DFT results

| compound | space group | case | functional | remark | result | experimental value |
|---|---|---|---|---|---|---|
| clinocervantite (SbO2) | - | [001] axis strained uniaxially by +0.8% | DFT (PBEsol) | - | hole mass (harmonic mean over directions) 1.309 m_e; energy relative to the unstrained cell 0.247 meV/atom; uniaxial stress, positive in tension 1.056 GPa | - |
| ordered Cd0.5Mg0.5O | #166 | - | DFT (PBEsol) | doubtful | hole mass (harmonic mean over directions) 1.227 m_e | - |
| SnHf2Sr3O9 | #164 | (0001)-plane biaxial strain: +0.8% | WC | - | hole mass (harmonic mean over directions) 1.179 m_e | - |
| Zn4Mg3O7 | #44 | +2.25% [010]/[100] shear strain | DFT (PBEsol) | - | hole mass (harmonic mean over directions) 0.772 m_e; energy relative to the unstrained cell 0.365 meV/atom; shear stress 0.432 GPa | - |
| ZnSiO3 | Cm | - | DFT (r2SCAN) | doubtful | hole mass (harmonic mean over directions) 1.434 m_e | - |
| HfAl6SrO12 | #5 | +1.5% biaxial strain in (001), no Poisson relaxation | DFT (PBE) | doubtful | hole mass (harmonic mean over directions) 3.617 m_e | - |
| Mg3Cd4S2Se5 | R3m | - | DFT (PBE) | - | hole mass (harmonic mean over directions) 0.354 m_e | - |
| ordered Cd0.25Zn0.75S0.875Se0.125 | #8 | (010)-plane biaxial strain: +0.75% | DFT (PBEsol) | - | hole mass (harmonic mean over directions) 0.416 m_e; energy relative to the unstrained cell 0.768 meV/atom; mean in-plane stress, positive in tension 0.913 GPa | - |
| ordered PbHf0.5Ti0.5O3 | #99 | - | DFT (PBE) | - | hole mass (harmonic mean over directions) 0.572 m_e | - |
| Ga2PAs | Pmn21 | - | revPBE+D3(BJ) | - | hole mass (harmonic mean over directions) 0.186 m_e | - |
| CdLi2SiTe4 | #82 | - | DFT (PBEsol) | - | hole mass (harmonic mean over directions) 0.418 m_e | - |
| CrWO6 | #4 | - | DFT (PBE) | doubtful | hole mass (harmonic mean over directions) 1.519 m_e | - |
| AgLi3H8N4 | I-4 | -1.5% biaxial strain in the (001) plane | DFT (PBEsol) | doubtful | hole mass (harmonic mean over directions) 2.485 m_e | - |
| MgZnO2 | C2/m | +3% biaxial strain in the (001) plane, other dimensions held | DFT (r2SCAN) | - | hole mass (harmonic mean over directions) 1.626 m_e | - |
| AlBN2 | P3m1 | - | DFT (LDA) | - | hole mass (harmonic mean over directions) 0.875 m_e | - |
| ZrSiC2 | #156 | - | DFT (PBE) | - | hole mass (harmonic mean over directions) 0.635 m_e | - |
| SnZrPb2O6 | #25 | - | DFT (PBEsol) | - | hole mass (harmonic mean over directions) 0.630 m_e | - |
| YScInN3 | P-3m1 | +3% biaxial strain in the (0001) plane | DFT (PBE) | - | hole mass (harmonic mean over directions) 0.597 m_e; mean in-plane stress, positive in tension 10.28 GPa | - |
| TiCdAs2 | #160 | - | LAK | doubtful | hole mass (harmonic mean over directions) 0.675 m_e | - |
| W4S3Se4Te | Cm | -0.8% uniaxial strain along [010] | r2SCAN+D3(BJ) | - | hole mass (harmonic mean over directions) 0.865 m_e; energy relative to the unstrained cell 0.864 meV/atom; uniaxial stress, positive in tension -1.668 GPa | - |
| ordered In0.5Ga0.5Se0.5Te0.5 | - | two-dimensional crystal, -1.2% equibiaxial in-plane strain | DFT (PBEsol) | - | hole mass (harmonic mean over directions) 0.190 m_e; energy relative to the unstrained cell 2.190 meV/atom; mean in-plane stress, positive in tension -0.827 N/m | - |
| BiScY2O6 | #146 | - | DFT (PBEsol) | - | hole mass (harmonic mean over directions) 5.675 m_e | - |
| ZrO2 | Pca21 | -2.4% biaxial strain in the (100) plane | DFT (PBE) | - | hole mass (harmonic mean over directions) 1.717 m_e; energy relative to the unstrained cell 16.85 meV/atom; mean in-plane stress, positive in tension -9.449 GPa | - |
| ordered In0.5Ga0.5AlSe3 | #8 | - | vdW-DF-cx | doubtful | hole mass (harmonic mean over directions) 0.810 m_e | - |
| SbSeS | #12 | - | PBE+D3(BJ) | - | hole mass (harmonic mean over directions) 0.351 m_e | - |
| ordered Cd0.75Zn0.25Se0.5Te0.5 | #8 | [001] axis strained uniaxially by -3% | DFT (LDA) | - | hole mass (harmonic mean over directions) 0.137 m_e; energy relative to the unstrained cell 3.951 meV/atom; uniaxial stress, positive in tension -1.421 GPa | - |
| Pb6S5Se | #164 | (0001)-plane biaxial strain: +1.5% | revPBE | - | hole mass (harmonic mean over directions) 0.159 m_e | - |
| ScAlO3 | R3m | - | DFT (PBE) | - | hole mass (harmonic mean over directions) 0.909 m_e | - |
| ordered Mg0.5Zn0.25Hg0.25S0.25Te0.75 | #25 | (001)-plane biaxial strain: -1% | DFT (PBEsol) | - | hole mass (harmonic mean over directions) 0.482 m_e; energy relative to the unstrained cell 0.848 meV/atom; mean in-plane stress, positive in tension -0.456 GPa | - |
| InS | #12 | - | WC | - | hole mass (harmonic mean over directions) 0.302 m_e | - |
| ordered Zr0.5Ti0.5O2 | #12 | +2.4% strain along [010], no Poisson relaxation | DFT (PBE) | - | hole mass (harmonic mean over directions) 2.763 m_e | - |
| MnCuO2 | #2 | (100)-plane biaxial strain: +1.2% | vdW-DF-cx | - | hole mass (harmonic mean over directions) 2.006 m_e; largest spin moment on one atom 3.487 μB; energy relative to the unstrained cell 2.120 meV/atom; mean in-plane stress, positive in tension 2.518 GPa | unstrained MnCuO2 (triclinic low-temperature crednerite (C-1 setting), P-1): ordered moment = 3.03 μB (for Mn, 4 K, neutron powder diffraction) |